First-principles data

Calculations on hexagonal Ni3Hf3Ge2Si [P-62m, #189] with GGA-PBEsol yield a cell volume per atom of 14.7 Å³/atom.
With r²SCAN, we obtain for La2InO2 [I4/mmm] a cell volume per atom of 24.5 Å³/atom.
Calculations on rhombohedral InHoSe2 [R-3m, #166] with GGA-PBEsol yield a cell volume per atom of 26.7 Å³/atom.
Calculations on cubic PtCo4Ti [F-43m, #216] (-1.5% equibiaxial strain in (111)) with SevenNet-l3i5 (machine-learned potential) yield a cell volume per atom of 12.3 Å³/atom.
Calculations on HfN [P-62m] (+1.5% biaxial strain in the (0001) plane) with SevenNet-l3i5 (machine-learned potential) yield a cell volume per atom of 13.2 Å³/atom. Experiment gives unstrained HfN (Fm-3m) a volume of 11.53 Å³/atom (diffraction).
With PET-OMat-S (machine-learned potential), we obtain for orthorhombic PtNb [Pnma, #62] a cell volume per atom of 16.9 Å³/atom.
Calculations on rhombohedral HfLu2SrO6 [R-3, #148] (+1% equibiaxial strain in (0001)) with HSE06 yield a cell volume per atom of 15.2 Å³/atom.
Calculations on RbKZnS [F-43m] with MS-B86bl yield a cell volume per atom of 33.1 Å³/atom.
With GGA-PBEsol, we obtain for Ni6CoSi7 [P4/mmm] (-1% biaxial strain in the (100) plane) a cell volume per atom of 10.9 Å³/atom.
With r2SCAN0, we obtain for trigonal Ta2Li2SeTe3 [P3m1, #156] (pressurized to 1 GPa) a cell volume per atom of 20.7 Å³/atom.
With GGA-PBEsol, we obtain for rhombohedral Ba2PBr [R-3m, #166] a cell volume per atom of 35.9 Å³/atom.
Calculations on orthorhombic Zn2Hg2MgTe5 [C222_1, #20] with PET-OMat-S (machine-learned potential) yield a cell volume per atom of 33.4 Å³/atom.
Calculations on tetragonal In8RhLa2 [P4/mmm, #123] with PET-OMat-S (machine-learned potential) yield a cell volume per atom of 25.7 Å³/atom. When it is measured, the volume is 24.77 Å³/atom (293 K, diffraction).
Calculations on monoclinic Hg6PbZnSe8 [Pm, #6] with PET-OMat-S (machine-learned potential) yield a cell volume per atom of 30.9 Å³/atom.
Calculations on rhombohedral In2AgCo2Pd3 [R3m, #160] with r²SCAN yield a cell volume per atom of 15.8 Å³/atom.
Calculations on ZnGa2SeTe3 [P1] (P1 order with 50% unlike pairs) with GGA-PBEsol yield a cell volume per atom of 28.1 Å³/atom.